Crystal, Space group, Case, measured, Method, Result
HfO₉Sr₃Zr₂, "P4/mmm, #123", "uniaxial strain ∥ [001]: +2%, transverse dimensions constant", -, DFT (r2SCAN), mean nearest-neighbour (NN) spacing 2.245 angstrom; minimum distance from Hf to its nearest neighbors 2.068 angstrom; largest Hf–ligand distance in the first coordination shell 2.084 angstrom
TlTi5Se8, C2/m, at 1 GPa, TlTi5Se8 (C2/m) at ambient pressure: volume = 21.22 Å³/atom (diffraction), DFT (LDA), volume 19.5 Å³ per atom
CaO₆PbSnZr, "F4̄3m, #216", -, -, vdW-DF-C09, ΔH_f -2.49 eV per atom
AsNb₂O₁₀Sb, "Pm, #6", "ε_biax = +3.6% in the (001) plane, all other strains zero", -, DFT (r2SCAN), mean nearest-neighbour (NN) spacing 1.890 angstrom; minimum distance from As to its nearest neighbors 1.729 angstrom; largest As–ligand distance in the first coordination shell 2.266 angstrom